When Li$_2$CuBeP$_2$ (P$\bar{4}$m2, no. 115) is calculated with DFT (r2SCAN), the average volume per atom is 13.4 Å³/atom. When ε-Ti2N (P42/mnm) is calculated with DFT (r2SCAN), the average volume per atom is 12.3 Å³/atom. Experimentally, Ti2N (P42/mnm) has a volume of 12.37 Å³/atom (diffraction). When TlPb$_5$S$_6$ (C2/m, no. 12) is calculated with DFT (r2SCAN), the average volume per atom is 26.4 Å³/atom. When Te$_3$I$_4$Br$_4$ (C2/m, no. 12) is calculated with optB86b-vdW, the average volume per atom is 37.9 Å³/atom. We ran r²SCAN+rVV10 on CsCl$_2$F (P4/mmm, no. 123) and found that its average volume per atom is 29.5 Å³/atom. When ScRh$_5$P (P4/mmm, no. 123) is calculated with DFT (r2SCAN), the average volume per atom is 14.5 Å³/atom. When LiAlTeCl$_2$ (Pmn2$_1$, no. 31) is calculated with DFT (r2SCAN), the average volume per atom is 27.9 Å³/atom. We ran optB86b-vdW on TlSbO$_3$ (R$\bar{3}$, no. 148) and found that its average volume per atom is 17.8 Å³/atom. When TlSbO3 (P6322) is measured, the volume is 17.40 Å³/atom (diffraction). When Hf2CS MAX phase (P63/mmc) is calculated with DFT (r2SCAN), the average volume per atom is 14.8 Å³/atom. When Pb$_2$BiO$_2$ (C2/m, no. 12) is calculated with rev-vdW-DF2, the average volume per atom is 25.4 Å³/atom. When ScRh5Ge3 (P63/m) is calculated with DFT (r2SCAN), the average volume per atom is 15.3 Å³/atom. When Ca5Tl4F2 (I4/mmm) is calculated with r²SCAN+rVV10, the average volume per atom is 24.2 Å³/atom. We ran hybrid DFT (HSE06) on CaThSbAs (R3m, no. 160) and found that its average volume per atom is 30.0 Å³/atom. We ran DFT (r2SCAN) on LiZnGe (P-6m2) and found that its average volume per atom is 16.1 Å³/atom. Experiment gives it a volume of 16.49 Å³/atom (diffraction). When ZrSb$_2$ (P4/nmm, no. 129) (ISPIN = 1) is calculated with DFT (r2SCAN), the average volume per atom is 24.6 Å³/atom. In the lab, ZrSb2 (Pnnm) shows a volume of 24.13 Å³/atom (diffraction). When AcNbO$_3$ (Imma, no. 74) is calculated with DFT (PBEsol), the average volume per atom is 13.5 Å³/atom.